DFT results

* FeCoPtNi (space group Pmmm), +1.8% shear strain between [001] and [010]: GGA-PBEsol net moment 1.38 μB per atom [measured: unstrained Fe0.25Co0.25Ni0.25Pt0.25 (alloy, Fm-3m): saturation moment per atom 1.464 μB (magnetization isotherm at 50 K)]
* La1 O6 Ti2 Y1 (space group Pm): SCAN net moment 0.20 μB per atom
* Co3TeO6 (space group R3): GGA-PBEsol (remark: not the ground state; doubtful) net moment 0.90 μB per atom
* K2MgMn4Sn3 (space group I4/mmm): GGA-PBE net moment 0.00 μB per atom
* Co1 Ta1 W2 (space group F-43m), under biaxial strain of +3% in the (001) plane: LDA (remark: not the ground state) net moment 0.31 μB per atom
* Co1 F7 Li4 (space group F-43m), under biaxial strain of +0.75% in the (001) plane: GGA-PBE (remark: doubtful) net moment 0.33 μB per atom
* Ba1 Ca1 O4 V1 (space group I4mm): GGA-PBEsol net moment 0.12 μB per atom
* Cr2F5 (chromium(II,III) fluoride) (space group C2/c), FM: HSE03 net moment 1.00 μB per atom
* cubic spinel CuRh2O4, -0.75% uniaxial strain parallel to [110]: GGA-PBEsol net moment 0.11 μB per atom
* NiWO4 (nickel tungstate) (space group P2/c), -3.6% axial strain along [001] at fixed cross-section: HSE06 net moment 0.33 μB per atom
* Fe3 Li2 O8 W1 (space group Cc): r²SCAN net moment 0.29 μB per atom
* Fe1 O6 Ru1 Sb2 (space group Pmm2): r²SCAN net moment 0.46 μB per atom
* Mn2 O5 Sr2 (space group Pbam), ferromagnetic (100) planes stacked antiferromagnetically: r²SCAN net moment 0.00 μB per atom
* Nb1 O6 Ru1 Sr2 (space group I4/m), under biaxial strain of +0.75% in the (001) plane: GGA-PBE net moment 0.08 μB per atom
* Mn2Fe2PtNi3 (space group Amm2), +0.5% uniaxial strain along [100]: WC net moment 1.78 μB per atom
* K2 Na3 Ni1 O4 (space group Pmn21): PBE+U net moment 0.00 μB per atom